First-principles data

GFN1-xTB (tight binding) predicts that Ge5C3 (P-4m2) (remark: without LO-TO splitting) has a top zone-centre optical mode of 631 cm^-1.
vdW-DF2 predicts that PdZr3Si3 (C2/m) has an electronic DOS in a window of about ±0.4 eV centered on the Fermi energy of 0.466 states/eV per atom.
rVV10 gives C16H4Cl4N4 (P-1) (at 1.5 GPa) (remark: doubtful) a hole effective mass (harmonic mean over directions) of 1.443 m_e.
DFT-LDA predicts that PtSnTiTe6 (Cm) has an electronic DOS in a window of about ±0.2 eV centered on the Fermi energy of 0.393 states/eV per atom.
r2SCAN meta-GGA predicts that Ga3Co4Cr (P4/mmm) (at a pressure of 16 GPa) has an electronic DOS in a window of about ±0.2 eV centered on the Fermi energy of 0.429 states/eV per atom, a degree of spin polarisation around E_F of 54.10 %, a maximum atom-resolved spin moment of 1.687 μ_B and a m_L (most magnetic element) of -0.001 μ_B.
GGA-PBEsol predicts that Pb4CdSnS6 (P2/m) has an atomic volume of 24 Å3/atom.
HSE06 hybrid DFT gives Pb2Se3 (C2/c) a calculated electronic band gap of 0.9 eV.
GGA-PBEsol predicts that AlGa2In4P7 (R3m) has a heat of formation of -0.3 eV/atom.
LAK predicts that HfLa2SrO6 (R-3) has a m_e* of 0.62 m_e.
HSE06 hybrid DFT predicts that NbTiPbBaO6 (I4/mmm) has a calculated electronic band gap of 0.0 eV.
r2SCAN+SOC predicts that InGe2Te3 (Immm) has a calculated electronic band gap of 0.0 eV.
r2SCAN+rVV10 predicts that MoSn2S2Se4 (P3m1) has an atomic volume of 23 Å3/atom.
optB86b-vdW gives LiMgPt3Si (R3m) an electronic DOS in a window of about ±0.2 eV centered on the Fermi energy of 0.321 states/eV per atom.
As measured, unstrained C8H10N2O6 (P1) has a volume of 9.63 Å³/atom (293 K, diffraction). PET-MAD-S 1.6+D3(BJ) (machine-learned potential) gives C8H10N2O6 (P1) (+2.4% strain applied along the [100] axis) an atomic volume of 9 Å3/atom.
In the lab, unstrained InN (P63mc) shows a band gap of 0.7 eV (approximate). WC predicts that B1 InN ((001) biaxial strain, ε_∥ = -2.4%, ε_⊥ = 0) has a calculated minimum direct band gap of 1.002 eV.
Stillinger-Weber (force field) gives Zn4S2SeTe (Aem2) a G_Hill of 35.44 GPa, a Hill Young's modulus E_H of 93.44 GPa, a maximum zone-centre phonon frequency ω_max of the modelled cell of 440.1 cm^-1, an energy per atom referenced to the I-42m atomic arrangement of -2.724 meV per atom, a Poisson's ratio (Hill) of 0.318 and a polycrystalline longitudinal elastic wave velocity v_l of 5.247 km/s.
HSE06 hybrid DFT predicts that HfScIr2 (Fm-3m) has a calculated electronic band gap of 0.0 eV.
r2SCAN meta-GGA gives Mo3CrV8 (C2/m) ((100) plane strained biaxially by +1%) a maximum first-shell bond length around vanadium of 3.096 Å and a (100) out-of-plane strain of -1.060 %.
HSE06 hybrid DFT gives SiBi4Te7 (P-3m1) (at a pressure of 4 GPa) a calculated minimum direct band gap of 0.604 eV.
GGA-PBEsol gives InY2C (P63/mmc) a frequency of the lowest Γ-point optical mode (negative values denote imaginary frequencies) of 35.48 cm^-1.
AM05 predicts that Al3Cu2PtSc3 (P-62m) has a heat of formation of -0.6 eV/atom.
HSE06 hybrid DFT gives Pd6AuCu (P4/mmm) a heat of formation of -0.1 eV/atom.
optB88-vdW gives Sc2Y2Ge2N (I4/mmm) (remark: doubtful: it includes the strain energy of another functional's geometry) a heat of formation of -1.4 eV/atom.
r2SCAN meta-GGA predicts that Ba4Sn (I4/m) has a heat of formation of -0.4 eV/atom.
r2SCAN meta-GGA predicts that CoTaSc2 (Imm2) ((010) plane strained biaxially by +1%) has an electronic DOS in a window of about ±0.2 eV centered on the Fermi energy of 0.712 states/eV per atom, a Fermi-surface average of v_F of 3.086 10⁵ m/s, a strain energy of 2.592 meV per atom and an average in-plane stress (σ_xx + σ_yy)/2 (tensile > 0) of 2.293 GPa.
r2SCAN meta-GGA gives VTlBr6 (F-43m) (remark: doubtful: two programs disagree under PBEsol) a real part of the complex refractive index at 589 nm of 1.527.
r2SCAN meta-GGA gives wolframite-type WMgO4 (P2/c) a m_e* of 2.33 m_e.
rVV10 predicts that C5FeO5 (C2/c) (at 1.5 GPa) has a m_e* of 4.42 m_e.
mBEEF gives HgEu (R-3m) (remark: doubtful: it includes the strain energy of another functional's geometry) an energy per atom referenced to the CsCl-type structure of 159.6 meV per atom.
r2SCAN+D3(BJ) gives ordered Ta2Se0.25S0.75 (I4mm) (at a pressure of 12 GPa) (remark: doubtful: the k-mesh, or the interpolation on it, may be too coarse) a reflectance R at λ = 589 nm of 53.99 %, a real part of the complex refractive index at 589 nm of 3.150 and an extinction coefficient κ (λ = 589 nm) of 3.188.
SevenNet-l3i5 (machine-learned potential) predicts that PdFeF6 (R-3) has a C44 of 31.10 GPa, a Poisson's ratio (Hill) of 0.104, a polycrystalline longitudinal elastic wave velocity v_l of 3.296 km/s, a v_t (polycrystal) of 2.192 km/s and a Debye temperature from elastic constants of 297.2 K.
rev-vdW-DF2 predicts that HfTa2Pt2S10 (C2/m) (at 3 GPa) has an atomic volume of 19 Å3/atom.